B2 MoW by vdW-DF-C09 -> bulk modulus 308 GPa
T′-PdLa₂O₄, at 8 GPa by r²SCAN (remark: doubtful) -> density of states within about 0.2 eV of the Fermi level 0.251 states/eV per atom
corundum-type diindium trioxide by PBEsol+D3(BJ) -> lowest optical phonon at the zone centre (negative if imaginary) 121.2 cm⁻¹
magnesium titanium oxide Mg₂Ti₃O₈ (space group P6₃mc, #186) by GGA-PBE -> mean electron effective mass 2.27 electron masses
TiSSe, freestanding sheet by RPBE -> formation energy -1.16 eV per atom
MgHg5S3Se3 (space group P3m1) by PET-MAD-S 1.6 (machine-learned potential) -> formation energy -0.46 eV per atom
cubic lead(II) titanate (space group Pm-3m, #221) by optB88-vdW -> Poisson's ratio (Hill average) 0.271, longitudinal speed of sound in a polycrystal 6.143 km/s, transverse speed of sound in a polycrystal 3.441 km/s, elastic Debye temperature 491.1 K [expt.: PbTiO3 (perovskite, P4mm): Poisson's ratio = 0.2 (ceramic, approximate); PbTiO3 (P4mm): Debye temperature = 337 K (polycrystal, calorimetric, specific heat)]
ZrTeO₄ (space group Cmmm, #65) by GGA-PBE -> formation energy -2.09 eV per atom
lead tin selenide PbSnSe₂ (space group R-3m, #166) by CHGNet 0.3.0 (machine-learned potential) (remark: without LO-TO splitting) -> highest zone-center phonon frequency 111 cm⁻¹
zinc-blende ZnO, -1% biaxial strain in the (111) plane by DFT-LDA -> calculated smallest direct gap 0.577 eV [expt.: unstrained ZnO (zinc blende, F-43m): band gap = 3.27 eV]
La3YO6 (space group Pm) by SevenNet-l3i5 (machine-learned potential) -> volume 16.0 Å³ per atom
gadolinium silver silicide GdAg₂Si₂ (space group I4/mmm, #139) by GGA-PBEsol -> net magnetic moment 1.39 μB per atom
SnGeS₂Se₂, freestanding sheet by DFT-LDA -> ionization potential 5.92 eV
PdIrGeSi (space group Pm, #6) by PET-OMat-S (machine-learned potential) -> lowest optical phonon at the zone centre (negative if imaginary) 81.78 cm⁻¹
zinc-blende ZnSe, -1% biaxial strain in the (001) plane by GW (G0W0@PBEsol) -> calculated band gap 2.07 eV [expt.: unstrained ZnSe (F-43m): band gap = 2.6 eV (300 K)]
HfSiTe (hafnium silicon telluride), freestanding sheet, +0.5% biaxial strain in its plane by SevenNet-0 (machine-learned potential) -> energy relative to the unstrained cell 0.450 meV/atom, mean in-plane stress, positive in tension 0.631 N/m